When Ga2S3 (Cc) is measured, the volume is 21.34 Å³/atom (294 K, diffraction). When Ga2S3 (R-3c) is calculated with LDA, the average volume per atom is 17.6 Å³ per atom. When RuS3Sr (Imma) is calculated with PBEsol, the average volume per atom is 19.7 Å³ per atom. When IrPtSi2 (P2_1/m) (biaxially strained by -3.6% in the (001) plane) is calculated with revPBE, the calculated VBM–CBM gap is 0.00 eV. We ran r2SCAN on ordered In0.5Ga0.5As0.5Sb0.5 (R3m) (biaxially strained by +1.2% in the (0001) plane) and found that its electronic density of states near the Fermi level (within about 0.2 eV) is 0.081 states/eV per atom. When SnSiO4 (Pmmm) is calculated with HSE06@PBE, the calculated lowest direct bandgap is 3.730 eV. We ran PBEsol on CoCu3 (R-3m) (biaxially strained by -1.5% in the (11-20) plane) and found that its average volume per atom is 10.9 Å³ per atom. We ran GFN1-xTB (tight binding) on ordered Al0.75In0.25P (P-43m) (uniaxial [001] strain of +1%) and found that its lowest zone-center optical phonon frequency (negative if imaginary) is 78.80 cm-1. When AlBiInP (Pmm2) is calculated with PBE, the lowest zone-center optical phonon frequency (negative if imaginary) is 47.03 cm-1. We ran PBE on MnO4Si (Cmmm) (remark: not the ground state) and found that its lowest zone-center optical phonon frequency (negative if imaginary) is 155.1 cm-1. We ran PET-OMat-S (machine-learned potential) on Hg2S3Zn (C2) and found that its average volume per atom is 25.5 Å³ per atom. We ran PET-MAD-S 1.6+D3(BJ) (machine-learned potential) on Ba2F3N3Zr2 (P-4m2) (remark: without LO-TO splitting) and found that its ω_max(Γ) is 822 cm-1. When Ni7Au (Fm-3m) (on the lattice of CuNi7) is calculated with PBEsol, the electronic density of states near the Fermi level (within about 0.2 eV) is 1.561 states/eV per atom, the degree of spin polarisation around EF is -79.36 %, the Voigt–Reuss–Hill shear modulus is 115.2 GPa, the E_Hill is 307.6 GPa, the elastic stiffness constant C11 is 399.4 GPa and the elastic stiffness constant C12 is 264.8 GPa. We ran r2SCAN on S8Sn3Zr (R-3m) and found that its formation energy from the elements is -0.79 eV atom⁻¹. When 1T-PtSe2 is calculated with optB88-vdW (remark: doubtful: it relaxed to a cell whose proportions differ from the given one's by over 8%), the electronic density of states near the Fermi level (within about 0.2 eV) is 0.165 states/eV per atom. When Ru2Ge3 (P-4c2) (+0.75% biaxial strain in the (001) plane) is calculated with r2SCAN, the me* is 2.02 m_0. We ran r2SCAN on As2In6PSb3 (P31m) and found that its formation energy from the elements is -0.27 eV atom⁻¹. We ran LDA on BiBr8Nb (C2/m) (biaxially strained by -0.75% in the (001) plane) and found that its elastic strain energy is 0.535 meV per atom and its ⟨σ∥⟩ (tension positive) is -0.413 GPa. We ran GFN1-xTB (tight binding) on 6H-CGe (P6_3mc) (initial symmetry P63mc) and found that its structural energy difference relative to the P63/mmc form is -147.2 meV per atom. When CuO (P4_2/mmc) is calculated with PBE, the electronic density of states near the Fermi level (within about 0.2 eV) is 0.546 states/eV per atom and the ⟨vF⟩ is 3.043 10⁵ m/s. We ran PET-OMAD-S (machine-learned potential) on As2Ga3P (I-4m2) (using the In3PAs2 cell parameters) and found that its Voigt–Reuss–Hill shear modulus is 30.36 GPa, its E_Hill is 60.87 GPa, its elastic stiffness constant C11 is 62.47 GPa, its elastic stiffness constant C12 is -4.89 GPa, its elastic stiffness constant C13 is 3.20 GPa and its elastic stiffness constant C33 is 55.54 GPa. When Ge5Si7 (Cm) (-0.5% biaxial strain in the (001) plane) is calculated with PBEsol, the d_max from Ge to its first coordination shell is 2.454 Å. We ran PBE on GeO8Sn2Ti (Cmm2) and found that its me* is 0.90 m_0. We ran GLLB-SC on Ruddlesden-Popper Sr2TiO4 (I4/mmm) (at 8 GPa) (remark: doubtful) and found that its me* is 0.74 m_0. We ran PBE on ordered Ga1.5Al0.5O3 (Cm) (2 GPa) and found that its average volume per atom is 10.6 Å³ per atom.